Sc2Se in P63mc by TASK => D(E) averaged from about 0.2 eV below to about 0.2 eV above E_F 1.027 states/eV per atom
NbInO4 in F-43m by r²SCAN => theoretical smallest valence-to-conduction band gap at the same k-point 5.018 eV
FeIr2Rh in I-4m2, at 2 GPa by LDA (VWN) => D(E) averaged from about 0.2 eV below to about 0.2 eV above E_F 1.158 states/eV per atom, average band velocity magnitude at E_F 3.478 10⁵ m/s, spin polarisation near the Fermi level 0.78 %, maximum local spin moment 2.411 μB
tetragonal PbBaO3, under biaxial strain of +2% in the (100) plane, other dimensions fixed by r²SCAN (remark: without LO-TO splitting) => highest-frequency Γ mode without LO–TO splitting 571 1/cm
Zn2CuNiPd2Ti2 in P-4m2 by HSEsol+SOC => theoretical energy band gap 0.00 eV
Sr2TeBr2 in R-3m, +1.5% uniaxial strain along [0001] by rev-vdW-DF2 => E_strained − E_unstrained 0.382 meV per atom, longitudinal stress in uniaxial tension (+) or compression (−) 0.221 GPa
CdPb4S5 in R-3m by optB88-vdW (remark: doubtful: it includes the strain energy of another functional's geometry) => formation energy -0.69 eV per atom
GaMgLiO3 in Imm2, keeping the LiMgInO3 lattice by r²SCAN => theoretical smallest valence-to-conduction band gap at the same k-point 3.191 eV
GeZr2S3Se3 in P3m1 by vdW-DF2 (remark: without LO-TO splitting) => highest-frequency Γ mode without LO–TO splitting 300 1/cm
MoZrSeTe3 in P3m1 by HSE06 (remark: doubtful: it includes the strain energy of another functional's geometry) => formation energy -0.71 eV per atom
3R-NbS2 in R3m by rVV10 => D(E) averaged from about 0.2 eV below to about 0.2 eV above E_F 0.995 states/eV per atom, average band velocity magnitude at E_F 2.064 10⁵ m/s
InAlS3 in R3c by GGA-PBEsol => total (electronic + ionic) dielectric constant 18.0
Zn3CdSe2Te2 in R3m, +2.25% uniaxial strain parallel to [11-20] by WC => V/N 27.3 Å3/atom
AlAuMo in I4mm by r²SCAN => V/N 15.7 Å3/atom
ZrSe2 in R-3m, +0.75% equibiaxial strain in (0001) by rev-vdW-DF2 => theoretical smallest valence-to-conduction band gap at the same k-point 1.040 eV; vs expt.: unstrained ZrSe2 (P-3m1): smallest direct gap 1.61 eV
Au2CaSe2 in P-3m1 by LDA => single-crystal elastic constant C44 1.95 GPa, isotropic Poisson ratio (VRH) 0.423